Compound & Symmetry & System & experiment & Theory & Remark & Result \\
\hline
rock-salt NbC & - & - & volume = 11.16 Å³/atom (diffraction) & DFT (r2SCAN) & - & volume 11 Å³ per atom \\
FeAg & P4/mmm & on the lattice of FePt & - & DFT-PBE & - & density of states within about 0.2 eV of the Fermi level 0.887 states/eV per atom; mean Fermi velocity 3.698 10⁵ m/s; spin polarisation near the Fermi level -69.84 %; shear modulus (Hill average) 60.65 GPa; Young's modulus (Hill average) 162.7 GPa; elastic constant C11 253.8 GPa \\
FeCuCa2O4 & #123 & biaxially strained by +3.6% in the (001) plane & - & PBE+rVV10L & - & density of states within about 0.2 eV of the Fermi level 0.262 states/eV per atom; spin polarisation near the Fermi level -43.26 %; largest spin moment on one atom 3.193 μB; energy relative to the unstrained cell 34.64 meV/atom; mean in-plane stress, positive in tension 12.26 GPa \\
InS & #225 & cell parameters taken from InSe & - & SevenNet-l3i5 (machine-learned potential) & - & shear modulus (Hill average) 13.52 GPa; Young's modulus (Hill average) 34.65 GPa; elastic constant C11 38.21 GPa; elastic constant C12 20.47 GPa; elastic constant C44 17.95 GPa; Poisson's ratio (Hill average) 0.281 \\
Pt3PdSiGe3 & #6 & +1.6% biaxial (010) strain at constant perpendicular cell length & - & DFT-PBEsol & - & mean distance to the nearest neighbour 2.487 Å; shortest distance from Pd to its first shell of neighbours 2.509 Å; longest distance from Pd to its first shell of neighbours 3.054 Å \\
cubic perovskite KMgF3 & Pm-3m & -0.5% biaxial strain in the (110) plane & - & RPBE & - & theoretical band gap 6.9 eV \\
Sc2BiLaO6 & #164 & cell parameters taken from LaYSc2O6 & - & DFT-PBEsol & - & electron effective mass 0.52 electron masses \\
Sn3Al2Mn2Sc4 & #72 & - & - & DFT-PBE & - & formation energy -0.3 eV per atom \\
CuLi2TeS3I & #8 & - & - & GLLB-SC & - & theoretical smallest direct gap 2.256 eV \\
Ag2HgSiO4 & Pc & +1.6% uniaxial strain along [010], other dimensions held & - & SevenNet-l3i5 (machine-learned potential) & - & energy relative to the unstrained cell 1.344 meV/atom; uniaxial stress, positive in tension 1.787 GPa \\
NdSmZn2 & #225 & - & - & PET-OMat-S (machine-learned potential) & - & formation energy -0.3 eV per atom \\
In2Ga3P2As3 & Imm2 & - & - & DFT (LDA) & doubtful: the gap is so narrow that the bands may be inverted & electron effective mass 0.03 electron masses \\
Al2ZnO4 spinel & #227 & - & volume = 9.46 Å³/atom (diffraction) & DFT-PBEsol & - & volume 10 Å³ per atom \\
delafossite CuAlO2 & R-3m & - & volume = 10.04 Å³/atom (diffraction) & SevenNet-0 (machine-learned potential) & - & volume 10 Å³ per atom \\
ReSnO5 & #38 & - & - & PET-OMat-S (machine-learned potential) & - & volume 14 Å³ per atom \\
Ti4V3MoN4 & Pmm2 & -1.5% biaxial strain in the (010) plane & - & PET-MAD-S 1.6 (machine-learned potential) & - & volume 11 Å³ per atom \\